r²SCAN run on MgPdCu in P2_1/m finished: mean atomic volume = 14.3 Å³/atom
r²SCAN run on Hf2NbO6 in P21/c finished: mean atomic volume = 12.3 Å³/atom
r²SCAN+rVV10 run on Mg3SiPN5 in P2_1 finished: mean atomic volume = 10.7 Å³/atom
r²SCAN+rVV10 run on RhInSb2 in Immm finished: mean atomic volume = 25.6 Å³/atom
r²SCAN+rVV10 run on BeGe2P2 in Pnna finished: mean atomic volume = 18.9 Å³/atom
r²SCAN run on In8C in P-3m1 finished: mean atomic volume = 27.1 Å³/atom
r²SCAN run on CsKCoH3 in P-3 finished: mean atomic volume = 21.1 Å³/atom
r²SCAN run on Y2Fe3Os in R-3m finished: mean atomic volume = 17.1 Å³/atom
r²SCAN run on BaV4O6 in P4/mmm finished: mean atomic volume = 11.0 Å³/atom
r²SCAN+rVV10 run on MoO2F in P4/mmm finished: mean atomic volume = 14.3 Å³/atom
HSE06 run on Sr2NbMoO6 in I4/m finished: mean atomic volume = 12.9 Å³/atom
r²SCAN run on Zr3N4 in P63/m finished: mean atomic volume = 17.0 Å³/atom [expt.: Zr3N4 (I-43d): volume 10.94 Å³/atom (diffraction)]
r²SCAN+U run on BaYNiO4 in P-1 finished: mean atomic volume = 13.3 Å³/atom
r²SCAN run on ZrSnGe in P2_1/m finished: mean atomic volume = 24.1 Å³/atom
r²SCAN+rVV10 run on SnTeO4 in Cmcm finished: mean atomic volume = 13.2 Å³/atom
HSEsol run on GeSe2S in Pna21 finished: mean atomic volume = 26.0 Å³/atom